{"compound": "triclinic BaAg2MnBr8", "space_group": "P-1", "method": "r²SCAN+U+rVV10", "volume [Å³/atom]": 29.9}
{"compound": "monoclinic BiTeSe", "space_group": "C2/m", "method": "r²SCAN+rVV10", "volume [Å³/atom]": 32.9}
{"compound": "tetragonal Mg5AuGa4", "space_group": "P4/mmm", "method": "r²SCAN", "volume [Å³/atom]": 18.4}
{"compound": "orthorhombic TaNb2Mo2", "space_group": "Cmcm", "method": "r²SCAN", "volume [Å³/atom]": 16.9}
{"compound": "WCoB", "space_group": "P21/m", "method": "r²SCAN", "volume [Å³/atom]": 10.1, "experiment": "WCoB (Pnma): volume = 10.20 Å³/atom (diffraction)"}
{"compound": "Pr5Si3", "space_group": "I4/mcm", "method": "r²SCAN", "volume [Å³/atom]": 27.4}
{"compound": "trigonal InGeAsS", "space_group": "P3m1", "method": "r²SCAN+rVV10", "volume [Å³/atom]": 25.2}
{"compound": "monoclinic Mn2Ga9", "space_group": "P21/c", "method": "r²SCAN", "volume [Å³/atom]": 16.9}
{"compound": "tetragonal Y5Mg4Au", "space_group": "P4/mmm", "method": "r²SCAN", "volume [Å³/atom]": 26.6}
{"compound": "monoclinic SrAgTaS4", "space_group": "P21/m", "method": "r²SCAN+rVV10", "volume [Å³/atom]": 24.1}
{"compound": "monoclinic Sr2AcNbO6", "space_group": "P21/c", "method": "r²SCAN", "volume [Å³/atom]": 15.6}
{"compound": "Rb2Na3InO4", "space_group": "Pnnm", "method": "r²SCAN", "volume [Å³/atom]": 17.4}
{"compound": "monoclinic ScBr2Cl", "space_group": "C2/m", "method": "r²SCAN+rVV10", "volume [Å³/atom]": 29.0}
{"compound": "Ca2Ta2VO8", "space_group": "C2/c", "method": "r²SCAN+U", "volume [Å³/atom]": 12.3}
{"compound": "Cs2UCl7", "space_group": "C2/c", "method": "r²SCAN+U", "volume [Å³/atom]": 34.4}
{"compound": "monoclinic K3CdO", "space_group": "Cm", "method": "r²SCAN+rVV10", "volume [Å³/atom]": 32.5}
{"compound": "tetragonal MnNi4", "space_group": "I4/m", "method": "r²SCAN", "volume [Å³/atom]": 11.1}
{"compound": "MnRhO4", "space_group": "P21/c", "method": "r²SCAN+U", "volume [Å³/atom]": 9.8}
{"compound": "Sr2HfSnO6", "space_group": "Fm-3m", "method": "r²SCAN", "volume [Å³/atom]": 13.7}
{"compound": "triclinic NiCoV4O12", "space_group": "P1", "method": "r²SCAN+U", "volume [Å³/atom]": 13.2}
{"compound": "RbNaAt2", "space_group": "R-3m", "method": "r²SCAN+rVV10", "volume [Å³/atom]": 43.3}
{"compound": "orthorhombic Ta3Rh5", "space_group": "Cmmm", "method": "r²SCAN", "volume [Å³/atom]": 15.2}
{"compound": "monoclinic Cu2Au3", "space_group": "C2/m", "method": "r²SCAN", "volume [Å³/atom]": 15.2}
{"compound": "orthorhombic Li2Ba4Cd3P6", "space_group": "Cmcm", "method": "r²SCAN+rVV10", "volume [Å³/atom]": 24.8}